Task: estimate the r2SCAN meta-GGA result for Mn5Ga3 (Cmmm).
Answer: rigidity modulus 55 GPa and Young modulus 133 GPa

Q: What does r2SCAN meta-GGA give for Mn12Fe17 (Fmm2)?
A: The net spin moment is 0.00 Bohr magnetons per atom.

Task: estimate the DFT (PBEsol) result for a (0 1 0) slab of orthorhombic NdRhIn2 (Cmcm).
Answer: specific surface energy 1.00 J/m^2

Task: estimate the r2SCAN meta-GGA result for a (01-12) slab of corundum-type Ti2O3 (R-3c).
Answer: specific surface energy 1.26 J/m^2

Task: estimate the HSE06 hybrid DFT result for rhombohedral Rb2SrBe2H8 (R-3m).
Answer: computed bandgap 5.43 eV

Task: estimate the HSE06 hybrid DFT result for Ruddlesden–Popper Ba3Zr2O7.
Answer: formation energy per atom -3.29 eV per atom

Q: What does r2SCAN meta-GGA give for cubic Y2O3 (Ia-3)?
A: The mass density is 5.02 g/cm³ and the crystal binding energy relative to isolated atoms is 7.22 eV per atom.
Measurements on it find a density of 5.03 g/cm³ (cubic, X-ray density) and a cohesive energy of 7.27 eV per atom (cubic, atomization enthalpy at 298 K, thermochemical cycle).

Q: What does r2SCAN meta-GGA give for orthorhombic Mn6Co5Ge (Pmmm)?
A: The bulk modulus K is 159 GPa.

Task: estimate the HSE06 hybrid DFT result for tetragonal MgGa2SnN4 (I-4).
Answer: computed Eg^dir 2.39 eV

Q: What does r2SCAN meta-GGA give for tetragonal LiIr2O6 (P42/mnm)?
A: The cell volume per atom is 10.3 Å^3/atom.

Task: estimate the HSE06 hybrid DFT result for tetragonal Cs3TlF6 (I4/mmm).
Answer: computed bandgap 5.12 eV

Q: What does r²SCAN+U give for cryolite-type Na3CuF6 (remark: the magnetic order is undecided)?
A: The highest magnetic moment on any atom is 1.23 μB, the saturation magnetization is 0.20 T and the energy change from FM to the most stable non-FM ordering is 0.0 meV per magnetic atom.

Task: estimate the HSE06 hybrid DFT result for monoclinic LuSb3O9 (P21/m).
Answer: computed bandgap 3.33 eV

Task: estimate the r2SCAN meta-GGA result for double perovskite Ca2NiWO6.
Answer: net spin moment 0.00 Bohr magnetons per atom

Q: What does r2SCAN meta-GGA give for tetragonal WP (I41md)?
A: The net spin moment is 0.00 Bohr magnetons per atom.

Q: What does r2SCAN meta-GGA give for hexagonal Zr2N2Se (P63/mmc)?
A: The net spin moment is 0.00 Bohr magnetons per atom.

Q: What does HSE06 hybrid DFT give for Li4SeO5 (C2/c)?
A: The computed bandgap is 4.97 eV.

Task: estimate the diffusion Monte Carlo on cohesion (with LDA's fixed nodes) result for SrCa(O2)2 (P4/mmm).
Answer: atomisation energy per atom calculated with diffusion QMC 4.42 eV per atom

Q: What does r²SCAN+U give for monoclinic Sm2MnTiO6 (P21/c)?
A: The cell volume per atom is 12.2 Å^3/atom.
In experiments on it, the volume is 12.14 Å³/atom (diffraction).

Q: What does r2SCAN meta-GGA give for a (0001) slab of hexagonal CoRu3 (P-6m2)?
A: The specific surface energy is 2.40 J/m^2.

Q: What does r2SCAN meta-GGA give for triclinic Ag2HgSiSeS3 (P1) (no spin)?
A: The mass density is 5.58 g/cm³ and the crystal binding energy relative to isolated atoms is 3.18 eV per atom.

Task: estimate the r2SCAN meta-GGA result for tetragonal Fe5Co4 (I4/mmm).
Answer: cell volume per atom 11.4 Å^3/atom

Task: estimate the diffusion Monte Carlo on cohesion (with LDA's fixed nodes, against r²SCAN) result for monoclinic AlI3 (C2/m).
Answer: ΔE_coh (DMC − DFT) 0.08 eV per atom

Task: estimate the r2SCAN meta-GGA result for tetragonal FeCo8 (I4/mmm).
Answer: bulk modulus K 203 GPa